Calculated properties

With r2SCAN+D3(BJ), we obtain for NbS2 (R-3m) (biaxial ε∥ = +2.4%, (0001) plane) a calculated band gap of 0.0 eV. Experiment gives unstrained NbS2 (2H, P63/mmc) a band gap of 0 eV (a metal, no gap). Calculations on AgInMnTe2 (I-4m2) with DFT (PBEsol) yield a density of 6.773 g/cm³, a mean distance to the nearest neighbour of 2.912 Å, a lattice constant a of 4.203 Å, a lattice constant c of 14.79 Å and a mean distance from the In site to its 8 nearest neighbours of 3.535 Å. With r2SCAN meta-GGA, we obtain for Cu2Al5 (R-3m) (biaxial ε∥ = +0.8%, (0001) plane) a lattice constant a of 2.799 Å, a lattice constant c of 45.20 Å, a density of 4.255 g/cm³, a mean distance to the nearest neighbour of 2.645 Å, a shortest distance from Cu to its first shell of neighbours of 2.581 Å and a longest distance from Cu to its first shell of neighbours of 2.799 Å. With DFT (PBEsol), we obtain for Sc2Al3SiGe (P-1) (biaxial ε∥ = +4.5%, (001) plane) a density of states within about 0.4 eV of the Fermi level of 0.333 states/eV per atom, an energy relative to the unstrained cell of 39.26 meV/atom and a mean in-plane stress, positive in tension of 7.297 GPa. With r2SCAN meta-GGA, we obtain for alpha-PbO2-type GeO2 (Pbcn) (biaxial ε∥ = -2%, (010) plane) a volume of 9 Å³ per atom. As measured, unstrained GeO2 (P42/mnm) has a volume of 9.26 Å³/atom (diffraction). Calculations on Fr9Bi2Sb (Immm) (biaxial ε∥ = -0.75%, (010) plane) with HSE06 hybrid DFT yield a calculated band gap of 0.2 eV. With HSE06 hybrid DFT, we obtain for NbS (I4_1md) a calculated band gap of 0.0 eV. Calculations on ZnGaF5 (Immm) with r2SCAN meta-GGA yield a formation energy of -2.7 eV per atom. With r2SCAN+D3(BJ), we obtain for C5FeO5 (C2/c) (at 6 GPa) a lattice constant a of 10.72 Å, a lattice constant b of 6.169 Å, a lattice constant c of 8.400 Å, a density of 2.484 g/cm³, a mean distance to the nearest neighbour of 1.196 Å and a longest distance from O to its first shell of neighbours of 1.143 Å. Experimentally, C5FeO5 (C2/c) has a = 11.71, b = 6.8, c = 9.28 Å (X-ray diffraction, on the paper's own axes). With mBEEF, we obtain for NpSb (P4/mmm) a volume of 24 Å³ per atom. As measured, NpSb (Fm-3m) has a volume of 30.58 Å³/atom (diffraction). Calculations on monoclinic Cu6Sn5 with r2SCAN meta-GGA yield a volume of 18 Å³ per atom. In the lab, it shows a volume of 17.78 Å³/atom (diffraction). Calculations on GeSi5C2 (Pm) with BEEF-vdW (remark: doubtful: it includes the strain energy of another functional's geometry) yield a formation energy of 0.4 eV per atom.